Computed values

[PBE+D3(BJ)] BiS2 (bismuth disulfide) (#12): effective mass of electrons = 0.36 m₀
[DFT-PBEsol] Ag (R-3m), +3% uniaxial strain along [1-100]: V/N = 17 Å³/atom; vs measured: unstrained Ag (Fm-3m): volume 16.87 Å³/atom (diffraction)
[DFT-PBE] Pb2SbTaO6 (#123): electronic density of states near the Fermi level (within about 0.2 eV) = 0.185 states/eV per atom
[DFT-PBE] CoPtGeSi (#6), (001)-plane biaxial strain: +0.75%: electronic density of states near the Fermi level (within about 0.2 eV) = 0.235 states/eV per atom, total energy per atom referenced to zero strain = 1.355 meV atom⁻¹, average of the two in-plane principal stresses (tension taken as positive) = 2.046 GPa
[HSEsol] ordered W0.5Mo0.5S2, isolated sheet, in-plane ε_xx = ε_yy = +0.75%: computed bandgap energy = 2.3 eV
[rev-vdW-DF2] AlB5N6 (Amm2): V/N = 10 Å³/atom
[revTPSS] ordered Ba0.5Sr0.5HfO3 (#160) (remark: doubtful): effective mass of electrons = 0.47 m₀
[WC] PdNiSi2 (#11), (001)-plane biaxial strain: +0.5%: electronic density of states near the Fermi level (within about 0.2 eV) = 0.315 states/eV per atom
[HSEsol] Cu2S (Pn-3m): computed minimum direct energy gap = 2.623 eV; vs measured: Cu2S (γ (chalcocite), P21/c): smallest direct gap 1.7 eV (film, 300 K, transmission and reflection)
[DFT-r2SCAN] Sn2SeTe (P4/mmm), +0.75% biaxial strain in the (100) plane: V/N = 30 Å³/atom
[DFT-PBE] K3P (P63/mmc) (remark: doubtful: the gap is so narrow that the bands may be inverted): hole effective mass (harmonic mean over directions) = 1.628 m₀
[DFT-PBE] ordered Cd0.5Hg0.5Te (#156): lattice constant a = 4.690 Å, c = 30.77 Å, calculated density = 6.439 g/cm3, mean distance to the closest neighbouring atom = 2.875 Å